Calculated properties

## cadmium antimonide in Pbca, No. 61, (100) surface plane, 12.8 Å thick film
r2SCAN results
ionization potential: 4.83 eV

## ZrGe2Si3N8 in C2/m
MACE-MPA-0 (machine-learned potential) results
average volume per atom: 10.0 A^3/atom

## Li2TaNbO6 in R3
RPBE results
remark: doubtful: it includes the strain energy of another functional's geometry
E_form: -2.50 eV per atom

## Si4CGe3 in Cm, No. 8, neutral missing Si atom (site 1 of 4), supercell of 32 atoms
GFN1-xTB (tight binding) results
density of states within about 0.4 eV of the Fermi energy: 0.237 states/eV per atom

## titanium monosilicide in Cmmm, No. 65, (100) surface plane, 5.5 Å thick film
WC results
WF: 3.75 eV

## sulvanite Cu3NbS4 in P-43m
PBE results
calculated widest band gap in the vicinity of the Fermi level: 1.675 eV
calculated HOMO-LUMO energy gap ΔEHL: 1.675 eV

## Hf2AsO2Br in P21, No. 4
MACE-MPA-0+D3(BJ) (machine-learned potential) results
E_form: -2.26 eV per atom

## TiO2 in Pnma
PBE results
lattice parameter a: 5.981 Å
unit-cell edge length b: 3.773 Å
c: 9.064 Å

## VPtNi in Imm2, No. 44, (010) surface plane, 5.5 Å thick film
PBEsol results
remark: doubtful: it includes the strain energy of another functional's geometry
surface energy γ: 3.10 J/m^2

## phenacite-type germanium nitride, S dopant on a N site (site 2 of 2), 1-in-16 replacement
PBE results
remark: doubtful
ΔE_sub: 2.30 eV

## AlB3Sb2As2 in Pm, No. 6
MACE-MPA-0 (machine-learned potential) results
E_form: 0.27 eV per atom

## silica in Cc, No. 9
PBE results
E_form: -2.80 eV per atom
measured: formation enthalpy = -907.4 kJ/mol (298.15 K, assessed thermochemical data)